Computed values

According to GGA-PBEsol, GaVO4 (Cmmm) (at 15 GPa) has an average volume per atom of 9.2 Å^3/atom.
According to r²SCAN, AlBiO3 (Imma) has an average volume per atom of 10.8 Å^3/atom.
At the PET-OMat-S (machine-learned potential) level, KCrSSe (R3m) shows a ΔEf of -0.88 eV atom⁻¹.
According to PET-OMat-S (machine-learned potential), Cd2AsBr (R3m) has a ΔEf of -0.39 eV atom⁻¹.
At the GGA-PBEsol level, InC (P6_3/mmc) shows an average volume per atom of 15.9 Å^3/atom.
According to MACE-MPA-0 (machine-learned potential), Fe4Pd (R-3m) has a ΔEf of 0.06 eV atom⁻¹.
At the PET-MAD-S 1.6 (machine-learned potential) level, monoclinic ZrO2 (P21/c) (-0.75% uniaxial strain along [010]) shows an average volume per atom of 11.8 Å^3/atom. Experiment gives unstrained ZrO2 (P21/c) a volume of 11.88 Å³/atom (diffraction).
At the PET-MAD-S 1.6+D3(BJ) (machine-learned potential) level, ZrSnCa2O6 (Fm-3m) (under 10 GPa pressure) (remark: without LO-TO splitting) shows a highest optical phonon frequency at Γ of 969 1/cm.
According to GGA-PBE, TaHfSi2 (Pmmm) has a density of states within about 0.2 eV of the Fermi energy of 0.500 states/eV per atom and an average Fermi velocity of 5.873 10⁵ m/s.
According to LDA+SOC, Au3RbSe2 (P-3m1) (+2.4% (0001) biaxial strain) has a calculated direct band gap of 1.508 eV.
At the GGA-PBE level, Pd3Ni5Si8 (Pm) (-3% biaxial strain in the (010) plane) shows an average volume per atom of 13.1 Å^3/atom.
At the PET-OMat-S (machine-learned potential) level, IrO2 (Pa-3) (+1% biaxial strain in the (111) plane) shows an elastic strain energy of 3.176 meV/atom and an average in-plane stress (tensile positive) of 5.048 GPa.
According to vdW-DF-C09, CuCo7 (C2/m) (remark: doubtful: it includes the strain energy of another functional's geometry) has a ΔEf of 0.07 eV atom⁻¹.
According to LAK, BaGaBO3H2 (P63/m) has a calculated direct band gap of 4.714 eV.
At the GGA-PBEsol level, hexagonal Na3Sb (P63/mmc) shows a Voigt–Reuss–Hill shear modulus of 12.71 GPa, a Hill Young's modulus EH of 31.60 GPa, a single-crystal elastic constant C11 of 43.31 GPa, a single-crystal elastic constant C12 of 15.51 GPa and a single-crystal elastic constant C13 of 4.67 GPa.
According to r²SCAN, MoPbS4 (Cmmm) has a magnetic moment per atom of 0.08 μ_B/atom.
At the rigid-ion Morse (force field) level, titanium orthosilicate (C2) (-1% (001) biaxial strain) shows an average volume per atom of 19.3 Å^3/atom.
According to GGA-PBE, Al2Co3GeO8 (Imm2) (-2.25% uniaxial deformation along [100]) (remark: doubtful) has a density of states within about 0.4 eV of the Fermi energy of 0.386 states/eV per atom and a DOS spin polarization near EF of 4.44 %.
According to rev-vdW-DF2, ScBiSnTe4 (R3m) has an average volume per atom of 32.2 Å^3/atom.
According to TPSS, zinc telluride (Cmcm) has a density of states within about 0.4 eV of the Fermi energy of 0.262 states/eV per atom.
According to PET-OMat-S (machine-learned potential), BaSc2SnO6 (P4/mmm) has a lowest zone-center optical phonon frequency (negative if imaginary) of -168.6 1/cm.
At the MACE-MPA-0 (machine-learned potential) level, CuCr2S2Te2 (Cm) (-2.25% biaxial strain in the (100) plane) shows an average volume per atom of 20.5 Å^3/atom.
According to DFT-LDA, ScInSe2 (I4/mcm) has a ΔEf of -0.97 eV atom⁻¹.
At the DFT-LDA level, HfZr2TiN4 (P2/m) shows a density of states within about 0.4 eV of the Fermi energy of 0.365 states/eV per atom.